Relaxed structures from a DFT study of interstitial Co in Y2O3 (Ia-3)

They can include metastable forms and reference structures, such as a clean host or a free molecule. Learned potentials proposed many of the starting structures, and made any amorphous part.

A periodic cell (CoO48Y32, charge +3), relaxed in r2SCAN with forces of up to 0.23 eV/Å left:
81
Lattice="0 0 -10.6087 0 10.6087 0 10.6087 0 0" pbc="T T T"
Y 2.658 3.001 -10.604
O 3.81 1.39 -9.574
O 6.772 3.952 -9.614
O 1.487 6.679 -9.546
O 4.214 9.103 -9.258
O 8.859 9.133 -9.306
O 9.546 1.487 -9.234
O 1.045 3.804 -9.221
O 6.654 1.092 -9.102
O 3.93 4.301 -9.136
O 6.605 7.054 -9.134
O 1.351 9.617 -9.142
O 9.136 6.604 -8.855
Y 5.269 2.675 -8.309
Y 0.164 7.982 -8.25
Y 2.993 0.023 -7.974
Y 7.661 5.14 -7.979
Co 7.957 7.955 -7.955
Y 8.251 0.16 -7.933
Y 2.312 5.279 -7.939
Y 5.138 7.931 -7.661
Y 0.034 2.627 -7.603
O 6.776 9.306 -7.052
O 1.375 1.001 -6.777
O 9.258 4.209 -6.809
O 3.953 6.294 -6.77
O 9.311 8.86 -6.775
O 4.258 1.497 -6.692
O 6.365 3.813 -6.678
O 1.091 6.807 -6.654
O 7.05 6.774 -6.601
O 3.815 9.232 -6.364
O 9.14 1.351 -6.299
O 1.492 3.913 -6.339
Y 0.017 0.006 -5.259
Y 5.255 0.017 -5.295
Y 2.646 2.302 -5.309
Y 7.974 2.992 -5.277
Y 0.001 5.301 -5.301
Y 5.297 5.255 -5.285
Y 2.674 7.602 -5.271
Y 7.934 8.25 -5.14
O 6.774 1.373 -4.303
O 3.837 3.928 -4.283
O 1.497 9.219 -4.261
O 9.105 6.654 -4.208
O 6.298 9.139 -3.951
O 1.02 1.464 -3.93
O 9.575 3.809 -3.912
O 4.302 6.775 -3.93
O 3.928 1.02 -3.837
O 6.694 4.259 -3.804
O 1.391 6.337 -3.81
O 9.234 9.547 -3.815
Y 5.308 2.648 -3.003
Y 0.025 7.938 -2.992
Y 7.603 0.034 -2.675
Y 3.003 5.308 -2.656
Y 8.31 5.269 -2.627
Y 2.3 10.603 -2.648
Y 10.604 2.654 -2.304
Y 5.278 7.973 -2.311
O 9.219 1.044 -1.498
O 1.375 4.281 -1.467
O 6.679 6.365 -1.486
O 3.912 9.574 -1.493
O 6.337 1.493 -1.392
O 4.283 3.837 -1.375
O 9.615 6.772 -1.35
O 1.002 9.136 -1.373
O 6.807 9.258 -1.094
O 1.465 1.374 -1.02
O 9.139 3.928 -1
O 3.806 6.692 -1.043
Y 7.979 7.664 -0.163
Y 0.006 0.047 -0.018
Y 5.302 0.002 -0.002
Y 7.937 2.31 -0.026
Y 0.051 5.285 -0.01
Y 5.285 5.294 -0.048
Y 2.629 8.309 -0.032

A periodic cell (CoO48Y32, charge +3, atomic moments summing to 2 μB), relaxed in r2SCAN with forces of up to 0.16 eV/Å left:
81
Lattice="0 0 -10.6087 0 10.6087 0 10.6087 0 0" pbc="T T T"
O 3.828 1.379 -9.58
O 6.779 3.921 -9.612
O 1.474 6.688 -9.551
O 8.981 9.186 -9.403
O 9.571 1.513 -9.254
O 4.227 9.094 -9.269
O 1.054 3.81 -9.238
O 6.51 6.912 -9.21
O 1.391 9.625 -9.157
O 6.676 1.071 -9.105
O 3.937 4.293 -9.138
O 9.081 6.675 -8.738
Y 5.273 2.655 -8.316
Y 0.204 8.029 -8.24
Y 3.014 0.022 -7.978
Y 8.321 0.181 -7.967
Y 7.611 5.112 -7.958
Co 7.966 7.95 -7.963
Y 2.309 5.271 -7.948
Y 5.118 7.873 -7.687
Y 0.05 2.637 -7.611
O 6.85 9.227 -7.189
O 1.387 1 -6.789
O 9.257 4.222 -6.822
O 3.932 6.276 -6.769
O 4.269 1.482 -6.689
O 6.36 3.781 -6.673
O 1.096 6.808 -6.658
O 9.421 8.99 -6.716
O 6.949 6.716 -6.522
O 3.849 9.213 -6.375
O 9.154 1.372 -6.314
O 1.495 3.912 -6.347
Y 5.231 0.026 -5.264
Y 2.648 2.305 -5.313
Y 7.984 2.984 -5.276
Y 0.014 5.294 -5.303
Y 5.313 5.26 -5.29
Y 2.678 7.595 -5.266
Y 0.019 10.603 -5.276
Y 7.973 8.244 -5.141
O 6.78 1.363 -4.31
O 3.843 3.918 -4.282
O 1.506 9.216 -4.265
O 9.121 6.656 -4.212
O 6.322 9.125 -3.986
O 1.037 1.468 -3.936
O 9.585 3.807 -3.921
O 4.302 6.769 -3.936
O 3.932 1.021 -3.833
O 6.704 4.251 -3.806
O 1.397 6.33 -3.809
O 9.246 9.538 -3.797
Y 5.315 2.653 -3.001
Y 0.043 7.936 -2.985
Y 7.614 0.031 -2.685
Y 3.02 5.296 -2.666
Y 2.304 10.605 -2.651
Y 8.318 5.261 -2.634
Y 0.008 2.64 -2.317
Y 5.28 7.964 -2.333
O 9.229 1.041 -1.513
O 1.392 4.271 -1.485
O 6.687 6.362 -1.52
O 3.926 9.57 -1.509
O 6.347 1.485 -1.398
O 4.286 3.823 -1.381
O 1.021 9.132 -1.382
O 9.609 6.775 -1.332
O 3.817 6.685 -1.052
O 6.811 9.245 -1.107
O 1.48 1.374 -1.035
O 9.152 3.929 -1.008
Y 7.959 7.657 -0.176
Y 0.093 5.266 -0.054
Y 2.644 8.306 -0.052
Y 0.01 0.032 -0.027
Y 7.947 2.309 -0.042
Y 2.676 2.986 -0.005
Y 5.305 5.298 -0.043
Y 5.31 10.607 -0.015

A periodic cell (CoO48Y32, charge +1, atomic moments summing to 2 μB), relaxed in r2SCAN with forces of up to 0.20 eV/Å left:
81
Lattice="0 0 -10.6087 0 10.6087 0 10.6087 0 0" pbc="T T T"
O 3.806 1.382 -9.577
O 6.774 3.93 -9.578
O 1.484 6.67 -9.576
O 9.112 9.229 -9.538
O 9.529 1.523 -9.264
O 1.031 3.821 -9.245
O 6.332 6.799 -9.235
O 4.26 9.115 -9.23
O 6.643 1.064 -9.142
O 3.912 4.265 -9.128
O 9.197 6.292 -9.147
O 1.367 9.569 -9.104
Y 5.285 2.674 -8.313
Y 10.582 7.8 -8.331
Y 8.199 0.033 -7.982
Y 2.314 5.287 -7.956
Y 7.574 5.3 -7.961
Y 3.105 10.605 -7.95
Co 0.332 10.353 -7.696
Y 10.56 2.731 -7.634
Y 5.303 7.939 -7.606
O 1.376 1.065 -6.82
O 9.206 4.289 -6.795
O 3.911 6.352 -6.798
O 6.681 9.56 -6.791
O 4.27 1.49 -6.681
O 6.329 3.816 -6.688
O 1.023 6.764 -6.688
O 9.632 9.197 -6.717
O 9.12 1.382 -6.371
O 1.481 3.912 -6.357
O 6.798 6.695 -6.345
O 3.834 9.228 -6.336
Y 2.669 2.327 -5.3
Y 7.938 3.005 -5.309
Y 5.295 5.32 -5.304
Y 10.606 5.294 -5.289
Y 2.628 7.63 -5.313
Y 7.96 8.31 -5.311
Y 5.305 10.604 -5.282
Y 10.555 0.06 -5.116
O 6.801 1.376 -4.27
O 3.804 3.932 -4.274
O 9.116 6.691 -4.274
O 1.475 9.256 -4.234
O 1.07 1.538 -3.903
O 9.551 3.805 -3.932
O 4.242 6.81 -3.935
O 6.356 9.098 -3.935
O 3.929 1.048 -3.806
O 6.674 4.27 -3.823
O 1.373 6.351 -3.816
O 9.206 9.547 -3.779
Y 5.302 2.665 -3.004
Y 0.002 7.936 -2.984
Y 2.993 5.31 -2.661
Y 8.285 5.314 -2.666
Y 2.323 0.008 -2.632
Y 7.576 10.607 -2.648
Y 10.598 2.677 -2.305
Y 5.295 7.949 -2.317
O 9.21 1.049 -1.53
O 1.372 4.264 -1.508
O 6.67 6.351 -1.5
O 3.919 9.559 -1.494
O 6.326 1.493 -1.393
O 4.251 3.814 -1.389
O 9.552 6.802 -1.381
O 1.04 9.109 -1.365
O 9.1 3.933 -1.059
O 1.467 1.375 -1.036
O 3.796 6.69 -1.046
O 6.786 9.233 -1.039
Y 10.548 10.606 -0.079
Y 5.289 0.007 -0.022
Y 7.924 2.332 -0.027
Y 2.642 2.996 -0.008
Y 5.289 5.308 -0.012
Y 10.599 5.289 -0.036
Y 7.936 7.611 -0.007
Y 2.655 8.289 -0.009

A periodic cell (CoO48Y32, charge -1), relaxed in r2SCAN with forces of up to 0.12 eV/Å left:
81
Lattice="0 0 -10.6087 0 10.6087 0 10.6087 0 0" pbc="T T T"
Y 2.62 2.965 -10.582
O 3.878 1.393 -9.613
O 6.772 3.933 -9.574
O 1.485 6.646 -9.584
O 9.054 9.21 -9.608
O 9.483 1.565 -9.26
O 1.33 9.424 -9.258
O 1.025 3.832 -9.23
O 6.324 6.788 -9.232
O 4.267 9.088 -9.245
O 6.677 1.029 -9.118
O 3.912 4.254 -9.108
O 9.196 6.317 -9.132
Y 5.316 2.652 -8.314
Y 10.579 7.927 -8.288
Y 3.153 0.002 -7.959
Y 8.35 0.002 -7.957
Y 2.294 5.304 -7.958
Y 7.587 5.302 -7.958
Co 0.81 10.601 -7.948
Y 10.581 2.675 -7.63
Y 5.314 7.958 -7.6
O 9.199 4.291 -6.784
O 3.912 6.355 -6.807
O 6.681 9.578 -6.798
O 4.266 1.523 -6.67
O 6.323 3.823 -6.683
O 1.024 6.772 -6.686
O 9.497 9.054 -6.657
O 1.332 1.177 -6.648
O 9.057 1.4 -6.306
O 1.486 3.959 -6.334
O 6.777 6.678 -6.343
O 3.88 9.218 -6.302
Y 5.319 0.018 -5.295
Y 2.625 2.331 -5.274
Y 7.938 3.014 -5.302
Y 5.273 5.312 -5.305
Y 10.594 5.308 -5.303
Y 2.618 7.647 -5.337
Y 7.925 8.294 -5.291
Y 10.577 10.599 -5.292
O 9.091 6.675 -4.261
O 6.787 1.397 -4.242
O 3.798 3.941 -4.248
O 1.476 9.231 -4.248
O 1.034 1.5 -3.884
O 9.549 3.816 -3.921
O 4.231 6.808 -3.938
O 6.318 9.127 -3.922
O 3.918 1.052 -3.804
O 6.654 4.277 -3.806
O 1.363 6.351 -3.815
O 9.196 9.544 -3.79
Y 5.284 2.658 -2.991
Y 10.592 7.957 -2.999
Y 2.291 0.001 -2.651
Y 7.595 0 -2.652
Y 2.973 5.305 -2.654
Y 8.283 5.306 -2.654
Y 10.59 2.653 -2.304
Y 5.284 7.953 -2.319
O 9.196 1.063 -1.515
O 1.362 4.258 -1.494
O 6.653 6.334 -1.502
O 3.917 9.556 -1.501
O 6.316 1.482 -1.387
O 4.234 3.804 -1.371
O 9.55 6.793 -1.385
O 1.033 9.112 -1.416
O 1.475 1.379 -1.054
O 3.796 6.671 -1.058
O 6.784 9.213 -1.067
O 9.088 3.935 -1.048
Y 10.58 0.015 -0.005
Y 7.921 2.317 -0.016
Y 5.271 5.3 -0.001
Y 10.592 5.298 -0.003
Y 7.937 7.597 -0.008
Y 2.624 8.279 -0.029
Y 5.318 10.592 -0.012

A periodic cell (CoO48Y32, charge -3, atomic moments summing to 1.1 μB), relaxed in r2SCAN:
81
Lattice="0 0 -10.6087 0 10.6087 0 10.6087 0 0" pbc="T T T"
Y 0.021 0.096 -10.577
Y 2.611 2.952 -10.565
Y 5.276 5.315 -10.603
O 3.948 1.412 -9.668
O 6.776 3.947 -9.577
O 1.528 6.67 -9.614
O 9.091 9.251 -9.606
O 9.397 1.626 -9.28
O 1.022 3.892 -9.254
O 4.298 9.092 -9.284
O 1.376 9.432 -9.33
O 6.344 6.807 -9.244
O 6.674 1.028 -9.135
O 3.92 4.249 -9.105
O 9.228 6.346 -9.15
Y 5.342 2.67 -8.321
Y 0.021 8.009 -8.258
Co 0.956 0.019 -7.984
Y 3.23 0.018 -7.988
Y 2.318 5.327 -7.976
Y 7.628 5.316 -7.979
Y 8.337 10.604 -7.963
Y 0.028 2.633 -7.693
Y 5.338 7.973 -7.625
O 9.233 4.283 -6.819
O 3.944 6.385 -6.821
O 6.66 9.606 -6.81
O 4.281 1.559 -6.689
O 6.368 3.843 -6.687
O 1.046 6.759 -6.716
O 9.377 8.978 -6.655
O 1.367 1.201 -6.626
O 1.53 3.967 -6.372
O 6.807 6.695 -6.44
O 9.088 1.38 -6.344
O 3.928 9.233 -6.306
Y 2.624 7.678 -5.382
Y 0.004 10.529 -5.388
Y 5.338 0.054 -5.313
Y 2.641 2.362 -5.282
Y 7.98 3.007 -5.332
Y 0.02 5.305 -5.34
Y 5.373 5.407 -5.243
Y 7.866 8.246 -5.221
O 6.818 1.418 -4.268
O 9.214 6.691 -4.324
O 1.499 9.237 -4.252
O 3.835 3.975 -4.248
O 9.566 3.842 -3.956
O 1.043 1.516 -3.912
O 4.174 6.845 -3.95
O 6.293 9.256 -3.915
O 3.929 1.089 -3.826
O 6.692 4.21 -3.809
O 1.383 6.348 -3.836
O 9.21 9.537 -3.797
Y 5.299 2.671 -3.002
Y 0.015 7.973 -3.022
Y 2.306 0.017 -2.68
Y 7.636 0.026 -2.678
Y 2.983 5.321 -2.671
Y 8.25 5.401 -2.738
Y 5.39 7.895 -2.394
Y 10.594 2.686 -2.343
O 9.218 1.116 -1.531
O 1.374 4.277 -1.509
O 3.953 9.568 -1.548
O 6.335 1.484 -1.417
O 4.249 3.807 -1.371
O 6.689 6.296 -1.401
O 9.561 6.835 -1.415
O 1.06 9.142 -1.442
O 1.499 1.412 -1.111
O 9.093 3.982 -1.077
O 3.835 6.673 -1.088
O 6.839 9.213 -1.096
Y 7.922 2.362 -0.056
Y 2.656 8.295 -0.088
Y 5.346 10.587 -0.06
Y 10.602 5.337 -0.031
Y 7.974 7.616 -0.001

A periodic cell (CoO48Y32, charge -2, atomic moments summing to 0.6 μB), relaxed in r2SCAN with forces of up to 0.18 eV/Å left:
81
Lattice="0 0 -10.6087 0 10.6087 0 10.6087 0 0" pbc="T T T"
Y 5.26 5.303 -10.604
Y 10.589 5.321 -10.604
Y 7.953 7.611 -10.6
Y 0.005 0.088 -10.546
Y 2.591 2.941 -10.545
O 3.919 1.401 -9.638
O 6.761 3.945 -9.573
O 1.492 6.658 -9.582
O 9.067 9.233 -9.597
O 9.375 1.617 -9.263
O 4.278 9.079 -9.252
O 1.352 9.422 -9.297
O 1.004 3.872 -9.231
O 6.329 6.79 -9.231
O 6.655 1.023 -9.118
O 3.903 4.254 -9.101
O 9.2 6.334 -9.124
Y 5.315 2.654 -8.318
Y 0.007 7.994 -8.244
Y 3.201 0.001 -7.957
Y 8.332 0 -7.957
Y 2.278 5.304 -7.958
Y 7.603 5.304 -7.957
Co 0.923 10.608 -7.956
Y 0.008 2.614 -7.671
Y 5.315 7.955 -7.598
O 9.2 4.275 -6.791
O 3.903 6.355 -6.813
O 6.656 9.586 -6.797
O 4.278 1.532 -6.662
O 6.329 3.819 -6.684
O 1.004 6.736 -6.684
O 9.376 8.992 -6.651
O 1.355 1.185 -6.618
O 9.068 1.377 -6.317
O 1.493 3.951 -6.333
O 6.761 6.664 -6.342
O 3.92 9.208 -6.278
Y 2.591 7.669 -5.371
Y 0.005 10.522 -5.369
Y 5.323 0.02 -5.285
Y 2.616 2.327 -5.263
Y 7.953 2.999 -5.315
Y 5.26 5.306 -5.31
Y 10.588 5.288 -5.311
Y 7.897 8.273 -5.27
O 9.086 6.658 -4.254
O 6.797 1.399 -4.237
O 3.796 3.943 -4.241
O 1.484 9.216 -4.219
O 1.029 1.487 -3.891
O 9.541 3.808 -3.922
O 4.232 6.809 -3.944
O 6.309 9.139 -3.905
O 3.92 1.056 -3.796
O 6.652 4.276 -3.811
O 1.358 6.344 -3.82
O 9.198 9.522 -3.792
Y 5.281 2.659 -2.988
Y 10.595 7.958 -2.99
Y 2.281 0 -2.653
Y 7.62 0.001 -2.654
Y 2.966 5.306 -2.653
Y 8.28 5.305 -2.653
Y 10.593 2.65 -2.315
Y 5.279 7.952 -2.32
O 9.196 1.088 -1.515
O 1.358 4.264 -1.488
O 6.652 6.335 -1.496
O 3.92 9.554 -1.508
O 6.309 1.471 -1.402
O 4.233 3.802 -1.363
O 9.541 6.802 -1.383
O 1.03 9.122 -1.414
O 1.483 1.394 -1.087
O 9.086 3.951 -1.05
O 3.796 6.668 -1.064
O 6.797 9.21 -1.071
Y 7.897 2.336 -0.035
Y 2.616 8.283 -0.042
Y 5.324 10.589 -0.021

A periodic cell (CoO48Y32, atomic moments summing to 1 μB), relaxed in r2SCAN with forces of up to 0.22 eV/Å left:
81
Lattice="0 0 -10.6087 0 10.6087 0 10.6087 0 0" pbc="T T T"
Y 2.628 2.978 -10.597
O 3.853 1.387 -9.597
O 6.776 3.93 -9.571
O 1.478 6.663 -9.574
O 9.094 9.225 -9.567
O 9.499 1.54 -9.254
O 1.027 3.833 -9.239
O 6.328 6.794 -9.231
O 4.261 9.102 -9.239
O 1.336 9.455 -9.215
O 6.662 1.036 -9.122
O 3.91 4.258 -9.114
O 9.2 6.314 -9.128
Y 5.307 2.664 -8.315
Y 10.566 7.881 -8.275
Co 0.743 0 -7.956
Y 3.17 0 -7.958
Y 8.282 0 -7.957
Y 2.299 5.304 -7.958
Y 7.581 5.305 -7.957
Y 10.566 2.727 -7.64
Y 5.308 7.944 -7.6
O 9.2 4.294 -6.787
O 3.91 6.351 -6.801
O 6.662 9.573 -6.794
O 1.337 1.153 -6.7
O 4.261 1.507 -6.676
O 6.329 3.815 -6.684
O 1.027 6.774 -6.677
O 9.502 9.071 -6.662
O 9.094 1.385 -6.347
O 1.478 3.946 -6.341
O 6.777 6.679 -6.344
O 3.854 9.221 -6.318
Y 5.309 0.005 -5.281
Y 2.636 2.331 -5.28
Y 7.941 3.003 -5.304
Y 5.281 5.308 -5.303
Y 10.596 5.307 -5.291
Y 2.628 7.631 -5.318
Y 7.926 8.288 -5.292
Y 10.566 10.592 -5.244
O 6.791 1.387 -4.256
O 3.796 3.934 -4.257
O 9.095 6.677 -4.256
O 1.474 9.232 -4.25
O 1.031 1.498 -3.907
O 9.549 3.81 -3.927
O 4.242 6.804 -3.932
O 6.325 9.121 -3.918
O 3.916 1.054 -3.805
O 6.663 4.269 -3.812
O 1.367 6.347 -3.809
O 9.202 9.549 -3.785
Y 5.291 2.66 -2.994
Y 10.595 7.945 -2.994
Y 2.301 0 -2.654
Y 7.588 0.001 -2.654
Y 2.984 5.306 -2.652
Y 8.282 5.304 -2.652
Y 10.593 2.664 -2.311
Y 5.288 7.95 -2.313
O 9.202 1.06 -1.521
O 1.366 4.26 -1.499
O 6.662 6.343 -1.494
O 3.916 9.557 -1.499
O 6.324 1.488 -1.389
O 4.242 3.806 -1.375
O 9.548 6.8 -1.379
O 1.031 9.112 -1.398
O 1.475 1.378 -1.059
O 6.792 9.223 -1.052
O 9.095 3.933 -1.048
O 3.797 6.676 -1.048
Y 10.567 0.02 -0.062
Y 7.924 2.322 -0.015
Y 5.281 5.301 -0.003
Y 10.597 5.303 -0.016
Y 7.94 7.607 -0.001
Y 2.636 8.278 -0.027
Y 5.31 10.604 -0.024

A periodic cell (CoO48Y32, charge +2, atomic moments summing to 1 μB), relaxed in r2SCAN with forces of up to 0.16 eV/Å left:
81
Lattice="0 0 -10.6087 0 10.6087 0 10.6087 0 0" pbc="T T T"
Y 2.648 3.003 -10.608
O 3.804 1.385 -9.574
O 6.758 3.902 -9.618
O 1.478 6.689 -9.543
O 6.383 6.824 -9.265
O 4.223 9.115 -9.257
O 8.895 9.137 -9.314
O 9.56 1.495 -9.231
O 1.034 3.824 -9.22
O 6.663 1.069 -9.102
O 3.915 4.28 -9.135
O 1.354 9.609 -9.138
O 9.115 6.574 -8.906
Y 5.267 2.659 -8.313
Y 0.132 8 -8.23
Y 2.993 0.017 -7.968
Y 7.623 5.145 -8
Co 7.956 7.955 -7.956
Y 8.288 0.157 -7.912
Y 2.311 5.285 -7.943
Y 5.172 7.911 -7.681
Y 0.036 2.644 -7.599
O 6.797 9.336 -7.006
O 1.388 1.023 -6.778
O 9.249 4.233 -6.81
O 3.949 6.303 -6.774
O 4.27 1.478 -6.691
O 6.352 3.807 -6.68
O 1.08 6.796 -6.654
O 7.019 6.774 -6.598
O 9.529 9.088 -6.647
O 3.825 9.221 -6.369
O 9.154 1.399 -6.294
O 1.499 3.917 -6.338
Y 0.016 -0.001 -5.271
Y 5.275 0 -5.303
Y 2.656 2.299 -5.305
Y 7.973 3.002 -5.281
Y 0.007 5.296 -5.295
Y 5.302 5.265 -5.29
Y 2.669 7.607 -5.276
Y 7.995 8.294 -5.182
O 6.789 1.366 -4.302
O 3.844 3.929 -4.293
O 9.116 6.667 -4.227
O 1.511 9.224 -4.244
O 6.331 9.122 -3.958
O 1.053 1.497 -3.909
O 9.573 3.811 -3.91
O 4.29 6.777 -3.937
O 3.943 1.009 -3.84
O 6.693 4.259 -3.809
O 1.389 6.338 -3.807
O 9.248 9.559 -3.769
Y 5.306 2.644 -3.008
Y 0.028 7.943 -2.979
Y 7.602 0.021 -2.666
Y 2.999 5.295 -2.657
Y 2.305 0.007 -2.646
Y 8.31 5.281 -2.638
Y 10.606 2.658 -2.295
Y 5.275 7.968 -2.324
O 9.219 1.042 -1.494
O 1.36 4.293 -1.464
O 6.665 6.352 -1.535
O 3.914 9.573 -1.496
O 6.339 1.491 -1.394
O 4.251 3.806 -1.393
O 1.014 9.134 -1.366
O 9.58 6.789 -1.345
O 3.792 6.686 -1.059
O 6.796 9.244 -1.076
O 1.459 1.373 -1.01
O 9.122 3.936 -1.001
Y 7.916 7.617 -0.12
Y 0.001 0.037 -0.013
Y 5.296 0.006 -0.008
Y 7.939 2.3 -0.022
Y 0.028 5.301 0
Y 5.288 5.303 -0.031
Y 2.635 8.304 -0.026

A periodic cell (CoO48Y32, charge +2, atomic moments summing to 2.9 μB), relaxed in r2SCAN with forces of up to 0.14 eV/Å left:
81
Lattice="0 0 -10.6087 0 10.6087 0 10.6087 0 0" pbc="T T T"
Y 0.027 5.295 -10.594
O 3.807 1.388 -9.575
O 6.769 3.932 -9.608
O 1.511 6.682 -9.554
O 8.967 9.19 -9.408
O 9.554 1.51 -9.23
O 1.048 3.809 -9.218
O 6.492 6.929 -9.198
O 4.228 9.109 -9.249
O 6.663 1.075 -9.111
O 3.93 4.292 -9.129
O 1.367 9.607 -9.143
O 9.192 6.498 -8.975
Y 5.27 2.661 -8.314
Y 0.156 7.977 -8.276
Y 2.991 0.023 -7.971
Y 7.635 5.146 -7.98
Co 7.956 7.955 -7.956
Y 8.277 0.156 -7.932
Y 2.312 5.279 -7.941
Y 0.033 2.641 -7.598
Y 5.148 7.933 -7.636
O 6.721 9.412 -6.937
O 1.374 1.01 -6.783
O 9.249 4.227 -6.801
O 3.937 6.304 -6.769
O 4.256 1.493 -6.694
O 6.358 3.792 -6.682
O 1.076 6.801 -6.663
O 9.42 8.982 -6.714
O 6.945 6.721 -6.504
O 3.792 9.229 -6.358
O 9.143 1.37 -6.304
O 1.497 3.914 -6.337
Y 5.277 0.007 -5.318
Y 2.649 2.297 -5.299
Y 7.972 2.992 -5.278
Y 0.009 5.294 -5.294
Y 5.319 5.276 -5.294
Y 2.662 7.599 -5.27
Y 0.009 10.595 -5.278
Y 7.937 8.277 -5.147
O 6.781 1.372 -4.295
O 3.835 3.927 -4.282
O 1.494 9.218 -4.255
O 9.113 6.663 -4.226
O 1.024 1.47 -3.926
O 9.577 3.807 -3.914
O 4.293 6.781 -3.931
O 6.306 9.141 -3.935
O 3.928 1.023 -3.833
O 6.695 4.256 -3.81
O 1.39 6.335 -3.807
O 9.231 9.554 -3.791
Y 5.3 2.648 -3.006
Y 0.026 7.941 -2.989
Y 7.598 0.033 -2.662
Y 3.007 5.297 -2.654
Y 2.298 0.006 -2.648
Y 8.314 5.269 -2.641
Y 0.004 2.654 -2.297
Y 5.278 7.97 -2.314
O 9.217 1.046 -1.493
O 1.376 4.279 -1.47
O 6.681 6.357 -1.512
O 3.914 9.575 -1.496
O 6.335 1.495 -1.389
O 4.279 3.831 -1.377
O 9.606 6.769 -1.368
O 1.011 9.13 -1.372
O 6.799 9.247 -1.077
O 1.468 1.376 -1.021
O 9.131 3.93 -1.008
O 3.809 6.693 -1.048
Y 7.975 7.634 -0.156
Y 5.294 0.008 -0.009
Y 10.593 0.025 -0.009
Y 7.939 2.311 -0.025
Y 2.655 3.005 -0.005
Y 5.295 5.316 -0.025
Y 2.642 8.312 -0.033

A periodic cell (CoO48Y32, charge +4, atomic moments summing to 1 μB), relaxed in r2SCAN with forces of up to 0.17 eV/Å left:
81
Lattice="0 0 -10.6087 0 10.6087 0 10.6087 0 0" pbc="T T T"
Y 2.661 2.993 -10.605
O 3.812 1.388 -9.572
O 6.769 3.955 -9.623
O 1.478 6.677 -9.544
O 4.204 9.096 -9.262
O 8.801 9.118 -9.269
O 9.544 1.477 -9.235
O 1.045 3.801 -9.225
O 6.65 1.101 -9.096
O 3.928 4.305 -9.142
O 6.643 7.106 -9.119
O 1.346 9.624 -9.143
O 9.119 6.644 -8.801
Y 5.255 2.678 -8.308
Y 0.215 7.985 -8.241
Y 2.991 0.034 -7.974
Y 7.67 5.087 -7.985
Co 7.956 7.955 -7.956
Y 8.242 0.215 -7.927
Y 2.312 5.268 -7.938
Y 5.088 7.926 -7.67
Y 0.048 2.624 -7.605
O 6.793 9.268 -7.109
O 1.375 0.997 -6.77
O 9.262 4.201 -6.816
O 3.957 6.287 -6.768
O 9.27 8.806 -6.793
O 4.258 1.5 -6.687
O 6.368 3.824 -6.677
O 1.1 6.816 -6.65
O 7.109 6.792 -6.642
O 3.824 9.234 -6.368
O 9.143 1.348 -6.289
O 1.491 3.914 -6.34
Y 5.226 0.034 -5.265
Y 2.644 2.309 -5.308
Y 7.974 2.99 -5.268
Y 5.265 5.226 -5.267
Y 0.007 5.296 -5.296
Y 2.679 7.604 -5.256
Y 0.035 0.038 -5.227
Y 7.93 8.241 -5.088
O 6.769 1.374 -4.307
O 3.828 3.921 -4.273
O 1.5 9.225 -4.259
O 9.098 6.65 -4.199
O 6.29 9.141 -3.957
O 1.03 1.475 -3.922
O 9.573 3.811 -3.914
O 4.305 6.769 -3.929
O 3.922 1.029 -3.827
O 6.688 4.258 -3.802
O 1.389 6.339 -3.812
O 9.236 9.544 -3.823
Y 5.308 2.643 -2.994
Y 0.036 7.938 -2.989
Y 7.605 0.047 -2.68
Y 2.995 5.308 -2.659
Y 8.308 5.255 -2.623
Y 2.31 10.603 -2.644
Y 10.604 2.659 -2.31
Y 5.267 7.973 -2.314
O 9.225 1.044 -1.501
O 1.382 4.273 -1.476
O 6.677 6.367 -1.48
O 3.915 9.572 -1.491
O 6.34 1.491 -1.389
O 4.274 3.827 -1.381
O 0.998 9.142 -1.374
O 9.623 6.769 -1.346
O 6.814 9.261 -1.104
O 1.476 1.381 -1.03
O 9.143 3.928 -0.996
O 3.803 6.686 -1.044
Y 7.982 7.67 -0.215
Y 5.268 5.263 -0.077
Y 5.296 0.007 -0.007
Y 0.039 0.076 -0.036
Y 7.938 2.312 -0.035
Y 0.078 5.267 -0.039
Y 2.625 8.307 -0.047
